DFT results

r2SCAN predicts that K3Bi [Fm-3m, No. 225] (pressure: 2 GPa) has a computed direct band gap of 1.230 eV.

LAK predicts that AlGa2BN4 [Pm, No. 6] has a computed direct band gap of 3.667 eV.

In experiments on unstrained AgI (zincblende, F-43m), the band gap is 2.8 eV. GW (G0W0 from PBE) gives zinc-blende AgI ((001)-plane biaxial strain: +1.5%) a computed direct band gap of 2.297 eV.

PBEsol gives ZrSiO4 [P63mc, No. 186] ((0001)-plane biaxial strain: +1%) a computed direct band gap of 5.367 eV.

PBE predicts that Li2TaNbO6 [R-3, No. 148] ((0001)-plane biaxial strain: -1%) has a computed direct band gap of 3.023 eV.

HSE06 predicts that CuAlTi2O6 [R3, No. 146] has a computed direct band gap of 2.247 eV.

PBE0 gives InGaS2Te [Imm2, No. 44] a computed direct band gap of 3.436 eV.

PBEsol gives Bi2WO6 [Cmce, No. 64] (uniaxial strain ∥ [001]: +1%) a computed direct band gap of 0.840 eV.

HSE06@PBE predicts that ordered Hf0.5Zr0.5S2 [P21/m, No. 11] has a computed direct band gap of 1.946 eV.

PBEsol predicts that TiSiO4 [Cmmm] (+1% biaxial strain in the (001) plane) has a computed direct band gap of 1.099 eV.

PBE predicts that PbZnTe2 [P-4m2] (on the lattice of HgZnTe2) (remark: doubtful: the gap is so narrow that the bands may be crossed or inverted) has a computed direct band gap of 1.272 eV.

r2SCAN predicts that K2TaNbO6 [R3m, No. 160] has a computed direct band gap of 2.655 eV.

Measurements on ZnF2 (P42/mnm) find a band gap of 7.0 eV. HSE06 predicts that ZnF2 [Fm-3m, No. 225] has a computed direct band gap of 6.545 eV.

In experiments on GaP0.5As0.5 (alloy, F-43m), the smallest direct gap is 2.04 eV (polycrystal, 1e+17 carriers per cm³, 300 K, electroreflectance). r2SCAN+D4 predicts that ordered GaP0.5As0.5 [P-4m2, No. 115] has a computed direct band gap of 1.656 eV.

HSE06@PBE gives Cd6S3Se2Te [Cm] (+1% uniaxial strain along [100]) a computed direct band gap of 1.184 eV.

In the lab, SiO2 (P42/mnm) shows an optical gap of 8.75 eV (single crystal, 290 K, optical absorption threshold). HSE06 gives orthorhombic tridymite (SiO2) [C2221, No. 20] a computed direct band gap of 7.340 eV.

PBEsol+D3(BJ) predicts that ordered AlP0.25As0.75 [Pmm2, No. 25] has a computed direct band gap of 1.238 eV.

HSE06 gives Al2YN3 [Immm, No. 71] a computed direct band gap of 3.081 eV.

PBEsol gives ZrRuN2 [R-3m, No. 166] (uniaxial strain ∥ [11-20]: -1.5%) a computed direct band gap of 0.672 eV.

LAK gives an ultrathin sheet of Sc4O3Se3 a computed direct band gap of 1.355 eV.

rSCAN gives InAl2N3 [P3m1] a computed direct band gap of 0.936 eV.

optB86b-vdW predicts that Ba2SnGeF12 [C2/m, No. 12] has a computed direct band gap of 5.356 eV.

PBEsol gives ordered Sc0.5Al0.5N [P3m1, No. 156] (uniaxial strain ∥ [0001]: +1.5%) a computed direct band gap of 3.154 eV.

PBE0 predicts that LiBiV4O12 [P-1, No. 2] (pressure: 7.5 GPa) has a computed direct band gap of 3.091 eV.

PBE predicts that ScInGaN3 [C2/m, No. 12] (at the lattice parameters of ScInAlN3) has a computed direct band gap of 2.126 eV.

HSE06@PBE predicts that ZrSiC2 [P63mc, No. 186] ((10-10)-plane biaxial strain: -3%) (remark: doubtful: the k-points may have missed a band edge, or a crossing of bands) has a computed direct band gap of 1.658 eV.

Experiment gives LiCl (Fm-3m) a band gap of 9.3 eV (NaCl structure). PBEsol predicts that rock-salt LiCl [Fm-3m] has a computed direct band gap of 6.256 eV.

HSE06@PBE gives Mg2Cd3STe4 [Cm, No. 8] a computed direct band gap of 1.821 eV.

HSE06 predicts that ScYGaN3 [P3m1, No. 156] (at the lattice parameters of ScInGaN3) has a computed direct band gap of 2.746 eV.

r2SCAN gives Ba3GeSe4 [Pm-3m, No. 221] a computed direct band gap of 1.395 eV.

LDA predicts that Zr2Se3S [Cm] (+0.5% biaxial strain in the (100) plane) (remark: doubtful: the gap is so narrow that the bands may be crossed or inverted) has a computed direct band gap of 0.163 eV.

Measurements on BaSrTi2O6 (alloy, Pm-3m) find a smallest direct gap of 3.96 eV (film, optical transmittance). LDA gives BaSrTi2O6 [P4/mmm, No. 123] a computed direct band gap of 1.811 eV.